| Crystal | Space group | Case | Theory | Remark | Result | measured |
|---|---|---|---|---|---|---|
| Pb2SnSe3 | Cmmm | (100) surface, 9.1 Å film | WC | doubtful: it includes the strain energy of another functional's geometry | surface energy σ 0.3 J/m^2 | - |
| CoCu2Al | R3m | (11-20) surface, 3.9 Å film | HSE06 hybrid DFT | - | theoretical bandgap energy 0.0 eV | - |
| Pd6Cu2Ge | #12 | As_{Ge}, 1 out of 4 | SG4 | - | density of states N(E) averaged over approximately E_F ± 0.4 eV 0.610 states/eV per atom | - |
| MgGa2SnAs4 | I-42m | Tl substituting for Ga, 1 in 8 | PET-OMat-S (machine-learned potential) | - | substitutional energy 0.9 eV | - |
| zinc blende AlP | #216 | - | SOGGA11 | - | bulk modulus K 89 GPa | bulk modulus 95 GPa |
| ordered LuTa0.5Nb0.5O4 | #3 | - | HSE06 hybrid DFT | - | unit-cell parameter a 5.058 Å; unit-cell parameter b 5.428 Å; length of lattice vector c 5.234 Å | - |
| (100) Ti5Te surface | #65 | d_slab = 4.0 Å | PBEsol+DMFT | - | maximum long-time d-shell magnetic moment in the paramagnetic phase 0.448 μ_B; maximum equal-time d-shell moment 1.768 μ_B; quasiparticle mass enhancement factor m*/m_b 1.316 | - |
| CuCd2GaS4 | #8 | Zn_{Ga}, 1 out of 4 | r2SCAN meta-GGA | - | unit-cell parameter a 14.81 Å; unit-cell parameter b 3.865 Å; length of lattice vector c 6.994 Å; average distance from the dopant site to its 4 nearest neighbors 2.385 Å; lattice volume change on a per-atom basis 1.187 % | - |
| (100) ZnAl surface | #129 | d_slab = 4.2 Å | HSE06 hybrid DFT | doubtful | WF 4.1 eV | - |
| Rh3Ni2 | #139 | V_{Ni} (q = 0), 25-atom host supercell, Ni-rich regime | DFT (PBEsol) | - | ΔE_f 1.7 eV | - |
| CrPt3 | #194 | - | DFT (PBEsol) | - | cell volume per atom 14 Å3/atom | CrPt3 (Pm-3m): volume 14.52 Å³/atom (diffraction) |
| Cu3Al4 | #166 | - | r2SCAN meta-GGA | - | ΔE_f -0.1 eV per atom | - |
| V6CoPd | #200 | Pd_{Co} (q = 0), 32 atoms/cell | r2SCAN meta-GGA | - | density of states N(E) averaged over approximately E_F ± 0.4 eV 1.193 states/eV per atom | - |
| KLaIn2Cl6 | #146 | Se_{Cl} (site 2 of 2), 1 out of 18 | DFT (PBEsol) | - | total spin moment m_s of the cell 1 μ_B; largest local spin magnetic moment μ_spin 0.247 μ_B | - |
| ordered TaSnS3.5Se0.5 | #156 | S_{Sn} (q = 0) (site 2 of 2), 48 atoms/cell | r2SCAN meta-GGA | - | density of states N(E) averaged over approximately E_F ± 0.4 eV 0.295 states/eV per atom | - |
| MgScSe2 | #164 | N_{Se} (next to 3 Mg and 3 Sc), 1 out of 18 | DFT (PBEsol) | - | density of states N(E) averaged over approximately E_F ± 0.4 eV 0.320 states/eV per atom | - |
| NaTl3Cu4Te2O12 | C2/m | Pb substituting for Tl (site 2 of 2), 1 in 6 | HSE06 hybrid DFT | not the ground state | theoretical widest DOS gap near the Fermi level E_F 2.522 eV; theoretical highest occupied to lowest unoccupied eigenvalue gap 0.000 eV; total spin moment m_s of the cell 7 μ_B; largest local spin magnetic moment μ_spin 0.699 μ_B | - |
| Au2Bi3 | #194 | - | MACE-MPA-0 (machine-learned potential) | - | Hill-averaged shear modulus G_H 10.26 GPa; Hill-averaged Young's modulus 29.15 GPa; elastic constant C11 74.36 GPa; elastic constant C12 57.30 GPa; elastic constant C13 55.78 GPa; elastic constant C33 67.28 GPa | - |
| Ba3Rh7B2 | C2/m | neutral Rh vacancy (6-fold site), 36-atom cell, from the pure elements | DFT (PBEsol) | - | ΔE_f 1.3 eV | - |
| ZrSe2 | #166 | sheet, 3L | TASK | - | reciprocal of the direction-averaged inverse hole effective mass 0.229 m_e | - |
| ordered InTe0.25Se0.5S0.25 | #6 | - | HSE06+D3(BJ) | - | theoretical widest DOS gap near the Fermi level E_F 1.014 eV; theoretical highest occupied to lowest unoccupied eigenvalue gap 1.014 eV | - |
| ordered TiW0.5Mo0.5Te4 | #187 | V_{Te} (q = 0) (site 1 of 4), 48 atoms/cell | HSE06 hybrid DFT | - | density of states N(E) averaged over approximately E_F ± 0.4 eV 0.131 states/eV per atom | - |
| PdTe | - | (11-20) film, thickness t ≈ 10 Å | DFT (PBEsol) | - | density of states N(E) averaged over approximately E_F ± 0.2 eV 0.585 states/eV per atom | - |
| ZrSnTe4 | - | sheet | r2SCAN meta-GGA | - | WF 5.5 eV | - |